[r2SCAN+rVV10] Sb₄S₃ [R3̄m], (0001)-plane biaxial strain: -2%: a = 3.945 Å, c = 41.27 Å, ρ = 5.224 g/cm³, mean nearest-neighbour (NN) spacing = 2.751 Å, shortest S–neighbor distance in the first coordination shell = 2.680 Å, maximum first-shell S–neighbour separation r_max = 2.883 Å
[r2SCAN meta-GGA] In2GaSbAs4 [I-42m], on the lattice of In2GaAlAs4: density of states within about 0.2 eV of the Fermi energy = 0.234 states/eV per atom
[HSE06 hybrid DFT] SnHg₅SeTe₅ [Pm]: calculated band gap Eg = 0.00 eV
[DFT-LDA] ScCu [Pm3̄m], fixed ScAg cell: density of states within about 0.2 eV of the Fermi energy = 0.815 states/eV per atom, Fermi velocity averaged over the Fermi surface = 4.250 10⁵ m/s
[r2SCAN meta-GGA] CuCdAlTe₃ [Cm]: calculated band gap Eg = 0.95 eV
[MS-B86bl] Ti₂CrCN₂ [Fmm2]: net magnetization = 0.00 μ_B/atom
[r2SCAN meta-GGA] Ga₂Al₃O₈ [C2/m], uniaxial strain ∥ [100]: -0.5%: density of states within about 0.4 eV of the Fermi energy = 0.381 states/eV per atom, total energy per atom referenced to zero strain = 0.177 meV/atom, uniaxial tensile stress (negative in compression) = -1.049 GPa
[B3LYP] GeSi₅ [P3m1], +2.4% [112̄0] uniaxial strain, lateral dimensions fixed: calculated band gap Eg = 1.32 eV
[r2SCAN meta-GGA] TaW₂Rh [Fm3̄m]: calculated band gap Eg = 0.00 eV
[SevenNet-l3i5 (machine-learned potential)] V5ReFe4 [P4/mmm]: shear modulus (VRH average) = 37.44 GPa, E_Hill = 105.7 GPa, elastic stiffness constant C11 = 272.6 GPa, elastic stiffness constant C12 = 187.9 GPa, elastic stiffness constant C13 = 165.9 GPa, elastic stiffness constant C33 = 231.7 GPa
[HSE06+D3(BJ)] V₂SnPt₂S₁₀ [Cm]: net magnetization = 0.14 μ_B/atom
[r2SCAN meta-GGA] Co₂O [Pnnm]: density of states within about 0.4 eV of the Fermi energy = 0.772 states/eV per atom, spin polarization near the Fermi level = -82.62 %, maximum local spin moment = 2.094 Bohr magnetons
[PET-OMat-S (machine-learned potential)] Na₃NbS₂Se₂ [Cmm2]: mean atomic volume = 43.6 Å³ per atom
[DFT (PBEsol)] CoCu₂Ti₄ [R3̄m]: mean atomic volume = 14.4 Å³ per atom
[r2SCAN meta-GGA] CoPd₅Si₃ [I4̄m2]: formation energy per atom = -0.54 eV per atom
[SCAN0] Rb₂CaMgSb₂ [P4̄m2], uniaxial strain ∥ [001]: +0.5%: mean atomic volume = 37.1 Å³ per atom
[CHGNet 0.3.0 (machine-learned potential)] V₃As₂ [P4/m], (110)-plane biaxial strain: -1.5%: mean atomic volume = 14.5 Å³ per atom [lab value: unstrained V3As2 (P4/m): volume = 14.78 Å³/atom (diffraction)]
[DFT (PBEsol)] ordered GaP₀.₅As₀.₅ [P3m1], fixed In₂PAs cell: calculated band gap Eg = 0.00 eV [lab value: unstrained GaP0.5As0.5 (alloy, F-43m): band gap = 2.05 eV]
[HSEsol] V₃CrC₄ [P4/mmm]: calculated band gap Eg = 0.00 eV
[r2SCAN meta-GGA] bismuth orthotantalate [P2/c], fixed InTaO₄ cell: θD from the mean sound velocity = 259.6 K, mh* (harmonic average over directions) = 1.038 m₀
[DFT (PBEsol)] ordered Mg₀.₅Zn₀.₅Se₀.₇₅Te₀.₂₅ [P3m1]: mh* (harmonic average over directions) = 0.411 m₀
[DFT (PBEsol)] Rb2SI4 [I4/mmm]: total (electronic + ionic) dielectric constant = 8.4
[PET-OMat-S (machine-learned potential)] BaSiSe3 [C2/m]: mean atomic volume = 30.4 Å³ per atom
[AM05] FeIr₂Zn [R3̄m], moments at tetrahedral angles: calculated band gap Eg = 0.00 eV
[AM05] LiAgAlInS₄ [I4̄], +2.25% [001]/[100] shear strain: electron effective mass m* = 0.28 m₀
[DFT (PBEsol)] zincblende tantalum(III) nitride: mean atomic volume = 13.1 Å³ per atom [lab value: TaN (P6/mmm): volume = 11.28 Å³/atom (diffraction)]
[v2-sregTM] VFe₂Ni₃ [P4/mmm]: net magnetization = 1.08 μ_B/atom
[r2SCAN meta-GGA] Sc₅In₃ [P4/mmm] (remark: doubtful: it includes the strain energy of another functional's geometry): formation energy per atom = -0.42 eV per atom
[DFT (PBEsol)] Au₃AsS₄ [I4̄2m]: formation energy per atom = 0.10 eV per atom
[r2SCAN+rVV10] Hf₂TaPtS₈ [P3m1]: elastic stiffness constant C33 = 37.10 GPa, elastic stiffness constant C44 = 13.11 GPa, VRH Poisson's ratio = 0.222
[DFT (PBEsol)] KSmO₂ [R3̄m], uniaxial strain ∥ [112̄0]: +1.5%: mean atomic volume = 16.7 Å³ per atom
[MEAM (force field)] W4Ni [I4/m], -3% biaxial strain in the (001) plane (remark: doubtful: it relaxed to a cell whose proportions differ from the given one's by over 8%): mean atomic volume = 14.3 Å³ per atom